Calculated properties

Within AM05, a (010) slab of TiSi (ca. 7 Å thick) is found to have a density of states within about 0.2 eV of the Fermi level of 0.680 states/eV per atom. Within LDA, a free-standing 2D crystal of BiVC₂ (P6₃mc, No. 186) (number of layers: 3) (remark: doubtful) is found to have a work function of 6.1 eV. Within PET-MAD-S 1.6 (machine-learned potential), SnPbSi₂Ge₄ (Pm, No. 6) is found to have an energy of formation of 0.1 eV per atom. Within rev-vdW-DF2, a sheet of Sn2CuO3 (P4/nmm) (1 layer) is found to have an energy of formation of -1.1 eV per atom. Cr3CoS4Br4 (Amm2) was studied in rev-vdW-DF2, where its volume equals 21 Å³ per atom. Within r2SCAN, P substituting for C in Zr2CS MAX phase (P63/mmc) (1 in 8) is found to have a density of states within about 0.4 eV of the Fermi level of 0.276 states/eV per atom. Within PBE, InAlPSb(112̄0) (P3m1, No. 156) (4.3 Å slab) is found to have a mean distance to the nearest neighbour of 2.462 Å, a distance between the film's outermost nuclei of 3.273 Å and a shortest distance between two atoms of 2.321 Å. InGa2Al3P6 (Cm) was studied in revPBE, where its hole mass (harmonic mean over directions) equals 0.286 m_e. Neutral indium on the gallium site in Li₃InGa (R3m, No. 160) (35-atom host supercell, chemical potentials taken from the elemental phases) was studied in PET-OMAD-S (machine-learned potential), where its defect formation energy equals 0.0 eV. tetragonal SrHfO₃ was studied in PBEsol, where its volume equals 13 Å³ per atom. LaSi₂NbO₈(100) (I4̄m2, No. 119) (10.3 Å slab) was studied in HSE06@PBE, where its electron affinity equals 3.7 eV. rhombohedral BiFeO₃ was studied in RPBE, where its largest spin moment on one atom equals 3.744 μB. When BiFeO3 (R3c) is measured, the ordered moment is 3.9 μB (for Fe, give or take 0.2, including the spin that spreads onto neighbouring oxygen, at 5 K, by inelastic neutron scattering, on a single crystal).